[DFT-PBE] As (Cmce): formation energy from the elements = 0.02 eV/atom; vs expt.: As (yellow): formation enthalpy = 14.6 kJ/mol (298 K)
[DFT-HSE06] NaLi3(NH2)4 (I-4): total magnetic moment per atom = 0.00 Bohr magnetons per atom
[DFT-PBE] MgGa2SiN4 (Pmn21): volume = 11.3 A^3/atom
[DFT-r2SCAN] orthorhombic lutetium nickelate: largest site-resolved magnetic moment = 1.33 μ_B, μ_0M_s = 0.23 T, FM stabilisation energy against the most favourable competing order = 21 meV per magnetic atom; vs expt.: ordered moment = 1.4 μB (for Ni, the larger of two Ni sites' moments, at 2 K, by neutron diffraction, on a powder)